GGA-PBE run on Ga2 Si3 V6 (No. 72) finished: net magnetization = 0.00 μB per atom
CHGNet 0.3.0 (machine-learned potential) run on Hf1 Pd1 Si1 (No. 62) finished: atomic volume = 16.3 Å³ per atom; vs experiment: volume 16.05 Å³/atom (diffraction)
vdW-DF2 run on rock-salt SnP (Fm-3m), -1.5% uniaxial strain along [001] finished: atomic volume = 25.3 Å³ per atom
GGA-PBE run on C2 Y1 (No. 191) (remark: without LO-TO splitting) finished: highest optical phonon frequency at Γ = 466 cm-1
WC run on Cd1 S2 Zn1 (No. 115), (110) plane strained biaxially by +0.5% finished: computed smallest direct gap = 1.165 eV
GGA-PBEsol run on CaMgAsI (Pmm2) finished: atomic volume = 35.8 Å³ per atom
PW91 run on Al1 Bi1 Pd4 Y4 (No. 83) finished: formation energy per atom = -0.91 eV per atom
PBE0 run on Y2CH2 (No. 119) finished: computed band gap = 1.72 eV
PBE+U run on Fe1 Li1 O4 Si1 (No. 62) finished: net magnetization = 0.00 μB per atom
GGA-PBE run on Cd1 Te1 finished: bulk modulus B = 35 GPa; vs experiment: bulk modulus 42 GPa (cubic ZnS type, mean cation polyhedral modulus, equals crystal's by symmetry)
GGA-PBE run on LiPd2FeO4 (C2/m), +3% biaxial strain in the (010) plane finished: maximum first-shell bond length around oxygen = 2.070 Å, lattice strain perpendicular to the (010) planes = -1.791 %
r2SCAN meta-GGA run on Ba1 In2 O5 Sr1 (No. 9), uniaxially strained by +1.5% along [100] finished: computed smallest direct gap = 1.442 eV
GGA-PBE run on Hg1 Se2 Zn1 (No. 156), (0001) plane strained biaxially by +0.8% finished: atomic volume = 27.3 Å³ per atom
DFT-LDA run on Cd1 O3 Sn1 (No. 62) finished: computed band gap = 0.82 eV; vs experiment: band gap 3.0 eV (powder)
PET-OMat-S (machine-learned potential) run on Co1 Ge1 Ru1 Si1 (No. 6) finished: lowest ω_opt(Γ) (< 0 if imaginary) = 107.0 cm-1
GGA-PBEsol run on CdZnW2O8 (P2), -1.5% biaxial strain in the (010) plane finished: electron effective mass = 1.61 m_e